Q: What does HSE06 give for a neutral Cu vacancy (site 1 of 3) in CaCu12 (C2/m) (26-atom cell, Ca-rich) (remark: doubtful: it includes the strain energy of another functional's geometry)?
A: The defect formation enthalpy ΔHf is 0.8 eV.

Q: What does PET-OMat-S (machine-learned potential) give for the W-Pt-Cu compound WPt5Cu4 (P4/mmm, tetragonal) (remark: without LO-TO splitting)?
A: The highest Γ-point phonon frequency is 220 cm^-1.

Task: estimate the LDA result for Pt (110) (I4/mmm, tetragonal) (slab thickness = 21.3 Å).
Answer: calculated VBM–CBM gap 0.0 eV
In the lab, bulk Pt (Fm-3m) shows a band gap of 0 eV (a metal, no gap).

Task: estimate the HSE06 result for a V_O (q = 0) center (next to 1 Nb and 2 Zr) in ZrNbNO3 (P21, monoclinic) (relative to the pure elements, supercell of 24 atoms).
Answer: defect formation enthalpy ΔHf 5.5 eV

Q: What does PBEsol give for Ti3Pt3Ge2Si (100) (Imm2, orthorhombic) (slab thickness = 4.2 Å)?
A: The electron work function is 4.2 eV.

Task: estimate the HSE03 result for the Cu-Al compound Cu4Al (P213, cubic).
Answer: density of states within about 0.4 eV of the Fermi energy 0.219 states/eV per atom

Task: estimate the HSEsol result for the (11-20) surface of In2AlNAs2 (P3m1) (7.9 Å film).
Answer: calculated VBM–CBM gap 1.1 eV

Task: estimate the r2SCAN result for the (110) surface plane of Ru-Pt-Cu-Al compound Ru2PtCuAl2 (P4/mmm, tetragonal) (slab thickness = 8.5 Å).
Answer: electron work function 4.8 eV

Task: estimate the HSE06 result for a substitutional vanadium impurity at the Si site in CsCl-type FeSi (substitution level 1/16) (remark: doubtful: the average over energy may be far from the value at the Fermi level itself, and can even change the other way).
Answer: density of states within about 0.4 eV of the Fermi energy 0.583 states/eV per atom

Q: What does TASK give for zinc-blende BePo (110) (slab thickness = 12.3 Å)?
A: The VBM depth below vacuum is 4.9 eV.

Q: What does r2SCAN give for a S_O center (2-fold site) in NiZnGeO4 (Cmcm, orthorhombic) (substitution level 1/16) (remark: not the ground state)?
A: The a-axis lattice constant is 5.750 Å, the b-axis lattice constant is 8.808 Å, the lattice parameter c is 6.186 Å, the mean dopant–nearest-neighbour distance is 2.173 Å and the change in cell volume per atom is 4.135 %.

Q: What does HLE17 give for the (110) surface plane of Ag-Zn compound AgZn4 (C2/m, monoclinic) (slab thickness = 10.5 Å)?
A: The calculated VBM–CBM gap is 0.0 eV.

Q: What does HSE06 give for Gd4Nb4PO15 (P1, triclinic) (remark: doubtful)?
A: The calculated largest gap near EF is 1.448 eV.

Q: What does PET-OMat-S (machine-learned potential) give for a Sn_Pd center in B2 PdIn (substitution level 1/16)?
A: The substitution energy is 2.0 eV.

Task: estimate the PBEsol result for IrAu2Zn5 (C2/m).
Answer: density of states within about 0.4 eV of the Fermi energy 0.292 states/eV per atom

Task: estimate the PBEsol result for Heusler HfCo2Sn.
Answer: density of states within about 0.4 eV of the Fermi energy 0.562 states/eV per atom and maximum local spin moment 1.033 μ_B